crystal  space group  case  method  result  experiment
Na3WO4Cl  P4/nmm, No. 129  at the r2SCAN geometry  G0W0 from r²SCAN  computed smallest direct gap 7.71 eV  -
rocksalt ytterbium monophosphide  -  -  optB86b-vdW  bulk elastic modulus 72 GPa  bulk modulus = 104 GPa (295 K, synchrotron powder X-ray diffraction under pressure)
rutile manganese difluoride  P42/mnm, No. 136  -  r²SCAN+U  spin magnetic moment of Mn 4.26 μB  ordered moment = 5 μB (rutile, for Mn)
L12 Mn3Ir  Pm-3m, No. 221  -  rev-vdW-DF2  net spin moment 0.33 μ_B/atom  -